First-principles data

InAlO3 (R3m), +1.6% uniaxial strain along [0001], other dimensions held
functional: GGA-PBE
calculated bandgap: 1.95 eV

FeCrO4, free-standing 2D crystal, +3% uniaxial strain in its plane, at right angles to a shortest lattice vector
functional: PBE+U
magnetic moment: 1.00 μB per atom

KGaSnO4 (P63)
functional: DFT-LDA
remark: doubtful
hole effective mass (harmonic mean over directions): 2.799 m₀

MgZnO2 (Cm), +2% biaxial strain in the (010) plane, other dimensions held
functional: HSE06@PBE
calculated direct gap Eg,dir: 3.409 eV
experiment: MgZnO2 (alloy, P63mc): band gap 4.5 eV (film)

Cd2HgTe3 (I-4m2)
functional: PET-OMat-S (machine-learned potential)
cell volume per atom: 36.6 Å3/atom

CSi2O6 (C222)
functional: PW91
remark: doubtful: it includes the strain energy of another functional's geometry
formation energy from the elements: -2.14 eV per atom

Hf3Ti2N5 (R-3m), -2% uniaxial strain along [0001]
functional: GGA-PBE
average transverse strain: 0.601 %

GaAl3Sb2As2 (Pm)
functional: r²SCAN
lowest zone-center optical phonon frequency (negative if imaginary): 55.86 cm^-1

Mn2CuAuIn8 (P422), -2% uniaxial strain along [110]
functional: GGA-PBE
magnetic moment: 0.02 μB per atom

In2GeSiO7 (Cm), +1.5% uniaxial strain along [100], other dimensions held
functional: PBE0@PBE
calculated direct gap Eg,dir: 4.889 eV

PbTaCSn (Pmm2)
functional: GGA-PBE
theoretical density: 8.853 g cm⁻³
average distance from each atom to its closest neighbor: 2.344 Å
lattice parameter a: 3.273 Å
b: 3.323 Å
lattice parameter c: 8.949 Å
mean Pb-site bond distance (CN = 4): 3.181 Å

ScAlN2 (P4/mmm), +1.6% biaxial strain in the (110) plane
functional: MACE-MPA-0 (machine-learned potential)
cell volume per atom: 10.4 Å3/atom

Cu2GaBTe4 (I-4)
functional: GGA-PBEsol
theoretical density: 6.215 g cm⁻³
average distance from each atom to its closest neighbor: 2.400 Å
lattice parameter a: 5.802 Å
lattice parameter c: 11.40 Å
d_avg (Te site to first-shell neighbours): 2.297 Å

chalcopyrite CdSnAs2
functional: GGA-PBEsol
cell volume per atom: 28.0 Å3/atom

HfMnC (I-4m2), on the lattice of NbMnC
functional: GGA-PBEsol
electronic DOS in a window of about ±0.2 eV centered on the Fermi energy: 0.810 states/eV per atom

WRuAgAl (F-43m)
functional: GGA-PBEsol
average Fermi velocity: 2.944 10⁵ m/s

MnCoAs4 (P2/m), +2% biaxial strain in the (001) plane, other dimensions held
functional: GGA-PBEsol
electronic DOS in a window of about ±0.2 eV centered on the Fermi energy: 0.478 states/eV per atom
degree of spin polarisation around EF: -63.51 %
max. atomic spin moment ms: 0.706 Bohr magnetons
total energy per atom referenced to zero strain: 13.33 meV/atom
mean in-plane normal stress in the tension-positive convention: 6.719 GPa

NiSb (F-43m)
functional: GGA-PBE
calculated bandgap: 0.00 eV

2H-CdI2 (P-3m1)
functional: r2SCAN+rVV10
bulk modulus: 19 GPa
experiment: bulk modulus 18.04 GPa (CdI2 type, 298 K, isothermal, Hill average of single-crystal elastic constants, Brillouin scattering)

beta-Mo2N
functional: GGA-PBEsol
lattice parameter a: 4.216 Å
lattice parameter c: 7.958 Å
theoretical density: 9.669 g cm⁻³
average distance from each atom to its closest neighbor: 2.074 Å
minimum first-shell distance around N: 2.074 Å
distance from nitrogen to the furthest atom in its first coordination sphere: 2.110 Å
experiment: a = 4.21, c = 8.06 Å (tetragonal), density 9.3 g/cm³ (β, tetragonal)

GeScSbSe4 (I-4m2)
functional: GGA-PBEsol
cell volume per atom: 24.2 Å3/atom

BaAl4 (I4/mmm)
functional: SevenNet-l3i5 (machine-learned potential)
cell volume per atom: 23.8 Å3/atom

KFeAs3O9 (R3)
functional: PBE+U
formation energy from the elements: -1.77 eV per atom

ZnSnPAs (I212121), +2% biaxial strain in the (001) plane
functional: PET-MAD-S 1.6 (machine-learned potential)
total energy per atom referenced to zero strain: 5.543 meV/atom
mean in-plane normal stress in the tension-positive convention: 1.776 GPa

GaAl6P7 (R3m)
functional: MACE-MPA-0 (machine-learned potential)
lowest zone-center optical phonon frequency (negative if imaginary): 50.70 cm^-1

WTiO4 (Cmmm), +3.6% shear strain between [100] and [001]
functional: GGA-PBE
calculated bandgap: 0.00 eV

CaPd2Ge2 (I4/mmm)
functional: r²SCAN
cell volume per atom: 18.8 Å3/atom

W2Nb2SeTe7 (Pm)
functional: rev-vdW-DF2
formation energy from the elements: -0.31 eV per atom

antiperovskite Sr3PbO
functional: GGA-PBEsol
formation energy from the elements: -1.52 eV per atom

SnSiO4 (Cmmm), +1.5% biaxial strain in the (001) plane, other dimensions held
functional: HSE
calculated bandgap: 3.31 eV

GaAlP2 (P3m1), -0.5% uniaxial strain along [0001]
functional: GGA-PBE
cell volume per atom: 20.8 Å3/atom

K2TeCl3I3 (R3m)
functional: GGA-PBEsol
formation energy from the elements: -1.09 eV per atom